Simulation summary

orthorhombic Ga1 In1 Se3 [#36] was studied in PET-OMat-S+D3(BJ) (machine-learned potential), where its shear modulus (Hill average) equals 13.36 GPa, its Young's modulus (Hill average) equals 35.38 GPa and its Poisson's ratio (Hill average) equals 0.325. cubic Al2 Np1 [#227] was studied in LDA, where its density of states within about 0.4 eV of the Fermi level equals 1.911 states/eV per atom, its spin polarisation near the Fermi level equals 62.58 % and its largest spin moment on one atom equals 3.532 μB. In experiments on Al2 Np1 (Fd-3m), the ordered moment is 1.51 μB (polycrystal, for Np, Mössbauer hyperfine field).